Calculated properties

Crystal, Space group, Case, Method, Remark, Theoretical smallest direct gap [eV], expt.
ScNbN2Br2, Pmm2, "sheet, 1 layer", DFT-HSE06, -, 1.790, -
alpha-quartz GeO2(0001) slab, -, 9.5 Å film, HSE06@PBE, -, 5.541, "bulk GeO2 (hexagonal, quartz type, P3121): band gap 6.6 eV"
ordered Sn0.5Si0.5O2, Pmn21, -, HSE06@PBE, -, 3.540, -
SiGe, P3m1, "(11-20) surface, 5.9 Å film, hydrogen-capped", DFT-HSE06, -, 2.189, -
rutile TiO2, P42/mnm, "(001) surface, 7.4 Å film", DFT-HSE06, -, 3.209, "bulk TiO2 (rutile, P42/mnm): smallest direct gap 3.2 eV"
TeO2, P212121, -, HSE06@PBE, -, 4.272, "TeO2 (alpha-TeO2 (paratellurite), P41212): smallest direct gap 3.79 eV (powder, diffuse reflectance spectroscopy)"
3R-MoS2, R3m, "sheet, 3 layers", non-SCC DFTB+LJ (tight binding), -, 2.191, -
zinc-blende ZnSe, F-43m, -, DFT-PBEsol, -, 1.228, "band gap 2.7 eV (zincblende, 298 K)"
Cs2GeCl6, -, "(111) film, about 11 Å thick, with Cu for the outermost Cs", DFT-HSE06, -, 1.232, -
ordered Mg0.5Zn0.5O, P3m1, -, DFT-HSE06, -, 3.398, "Mg0.5Zn0.5O (alloy, P63mc): band gap 4.5 eV (film)"
ordered In0.5Ga0.5Se, P-3m1, "sheet, 4 layers", HSE06@PBE, -, 1.332, -
rock-salt NaCl(110) slab, Fm-3m, 10.1 Å film, PBE0@PBE, -, 6.293, "bulk NaCl (cubic, Fm-3m): band gap 8.8 eV"
BN, P-6m2, "sheet, 3 layers", rev-vdW-DF2, -, 4.568, "BN (hexagonal (layered), P63/mmc): smallest direct gap 6.42 eV (film, 300 K, photocurrent excitation spectroscopy)"
MgGeP2, I-42d, "(110) surface, 4.1 Å film", rev-vdW-DF2, -, 1.471, "bulk MgGeP2 (sphalerite, F-43m): band gap 2.0 eV"
InTe, P63/mmc, -, PW91, -, 0.269, "InTe (P63/mmc): band gap 2.1 eV (film, 1 layer, scanning tunnelling spectroscopy)"
ordered Cd0.5Hg0.5Te(11-20) slab, P3m1, 4.7 Å film, DFT-PBE, -, 1.872, -
ordered Zr0.5Ti0.5O2(100) slab, Pmn21, 5.8 Å film, DFT-r2SCAN, -, 4.595, "bulk Zr0.5Ti0.5O2 (alloy, Pbcn): band gap 3.65 eV (diffuse reflectance at room temperature)"
ZnSiN2, R3m, "(11-20) surface, 9.3 Å film", HSE06@PBE, -, 2.469, -
ordered GeS0.4Te0.6(010) slab, Cm, 6.0 Å film, DFT-PBE, doubtful, 0.628, -
ZrGeO4, I41/a, -, DFT-PBE, -, 3.917, -
In2S3, R-3c, "(0001) surface, 8.8 Å film", rSCAN, -, 2.222, "bulk In2S3 (β, I41/amd): smallest direct gap 2.03 eV (300 K, optical)"
tetradymite-type Sb2SeTe2, R-3m, "sheet, 2 layers", DFT-HSE06, -, 0.654, "bulk Sb2SeTe2 (R-3m): band gap 0.34 eV (296 K, optical transmission)"
GaAlO3, R-3, -, WC, -, 3.789, "GaAlO3 (alloy, R-3c): band gap 6.45 eV (film, XPS energy-loss onset)"
cubic CdF2(111) slab, -, 12.7 Å film, HSE06@PBE, -, 5.358, bulk CdF2 (Fm-3m): smallest direct gap 8.4 eV
2H beta-GaSe, -, -, HSE06@PBE, -, 1.564, "smallest direct gap 1.97 eV (powder, diffuse reflectance)"
GeBi2Se2Te2, R3m, "sheet, 1 layer", r2SCAN+rVV10, -, 0.779, -
brucite MgH2O2, P-3m1, "sheet, 2 layers", HSE06@PBE, -, 5.050, -
ordered MoTe0.5S1.5, Cm, "sheet, 1 layer", PBE0@PBE, -, 2.674, -
HfSiC2, R3m, "(11-20) surface, 5.0 Å film", RPBE, doubtful: the gap is so narrow that the bands may be crossed or inverted, 0.083, -
Al3P2As, Pmn21, "(100) surface, 3.9 Å film", HSE06@PBE, -, 3.132, -
AlNO4(100) slab, P21, 11.6 Å film, PW91, -, 1.993, -
HfSSe, P-3m1, "sheet, 1 layer", PBE0@PBE, -, 3.276, -